Compound & Symmetry & System & observed & Method & Remark & Vacuum work function [eV] \\
\hline
hexagonal chromium disilicide(0001) & - & 6.3 Å film & CrSi2 (C40, P6222): work function 3.9 eV & AM05 & doubtful & 4.2 \\
TaNbN & P3m1 & (11-20) surface, 7.7 Å film & - & r²SCAN+SOC & - & 3.6 \\
Ti3O2(10-11) & R-3c, rhombohedral & 4.2 Å film & - & r2SCAN & - & 2.9 \\
HfTe2 (hafnium ditelluride) & P-3m1, trigonal & ultrathin sheet, 2 layers & - & optB88-vdW & - & 5.0 \\
ordered Ta0.5Nb0.5P(11-20) & P-6m2, hexagonal & 4.9 Å film & - & PBEsol & - & 4.5 \\
TaMoS4 & Pm, monoclinic & ultrathin sheet, 2 layers & - & PBE+D3(BJ) & - & 6.0 \\
TiSe2 (titanium diselenide) & - & ultrathin sheet & - & RPBE & - & 5.3 \\
CoCu & P-6m2 & (11-20) surface, 4.9 Å film & - & PBE & - & 3.8 \\
ZrTa2C3 & Immm & (001) surface, 19.3 Å film & - & PBE & - & 4.2 \\
Pd & Fm-3m & (001) surface, 5.9 Å film & Pd (Fm-3m): work function 4.99 eV (Richardson value, thermionic emission) & r2SCAN & - & 5.1 \\
C14 TaCr2(10-10) & - & 8.4 Å film & - & r2SCAN & doubtful & 4.3 \\
TaNb3O8 & Cmmm & (010) surface, 7.0 Å film & - & PBEsol & - & 4.0 \\
Y4AgHg2In(11-20) & R-3m, rhombohedral & 12.9 Å film & - & r²SCAN+rVV10 & - & 3.8 \\
WCu5(10-10) & P6322, hexagonal & 7.8 Å film & - & r2SCAN & - & 4.2 \\
HfTa2C3(0 0 1) & Immm, orthorhombic & 19.2 Å film & - & PBE & - & 4.2 \\
LaPd2In(10-10) & P63/mmc, hexagonal & 4.0 Å film & - & PBEsol & - & 3.3 \\
CaEu(11-20) & P-6m2, hexagonal & 5.8 Å film & - & PBE & - & 2.6 \\
NbAs (niobium arsenide) & I41md, tetragonal & (1 0 0) slab, 5.2 Å film & - & PBEsol & - & 4.6 \\
IrPdSi2 & Pmn21 & (100) surface, 8.7 Å film & - & RPBE & - & 4.6 \\
NbW(1 0 0) & Cmmm, orthorhombic & 8.0 Å film & - & PBE & - & 3.8 \\
4Ha-niobium diselenide & - & ultrathin sheet, 1 layer & NbSe2 (P63/mmc): work function 5.9 eV & r²SCAN+D3(BJ) & - & 5.7 \\
AuSbS2 & P4mm, tetragonal & ultrathin sheet, 3 layers & - & PBE+D3(BJ) & doubtful & 5.0 \\
Cu3SbSe4 & I-42m & (100) surface, 14.1 Å film & - & PBEsol & doubtful: the cell's symmetry or starting geometry may have kept it from a lower structure & 5.2 \\
bcc indium(1 1 0) & - & 7.9 Å film & In (phase not stated): work function 4.12 eV (polycrystal or average over low-index faces) & LDA & - & 4.0 \\
NiCu(1 0 0) & C2/m, monoclinic & 8.1 Å film & - & revPBE & - & 4.9 \\
graphite (carbon) & P63/mmc, hexagonal & ultrathin sheet, 3 layers & C (graphene, P63/mmc): work function 4.31 eV (monolayer, film, 300 K, scanning Kelvin probe microscopy with gold-calibrated tip) & revTPSS & doubtful & 4.2 \\
IrGe & - & (001)-oriented film, about 9 Å thick, with Pb for the outermost Ge & - & PBEsol & - & 4.3 \\
ordered W0.5Mo0.5N(1 1 0) & Pmm2, orthorhombic & 5.0 Å film & - & r2SCAN & - & 3.8 \\
Au (gold) & Im-3m, cubic & (1 1 0) slab, 6.9 Å film & Au (fcc, (110) 1x2 reconstructed, Fm-3m): work function 5.28 eV ((110) face, UPS secondary electron cut-off) & LDA & - & 5.6 \\
PdSeS(0 0 1) & P21/c, monoclinic & 8.5 Å film & - & RPBE & - & 4.7 \\
TiPtSe2Te2 & Pm, monoclinic & ultrathin sheet, 2 layers & - & rev-vdW-DF2 & doubtful & 4.5 \\
Ru2Pt2NiAl5 & P4mm & (110) surface, 8.7 Å film & - & PBEsol & - & 4.7 \\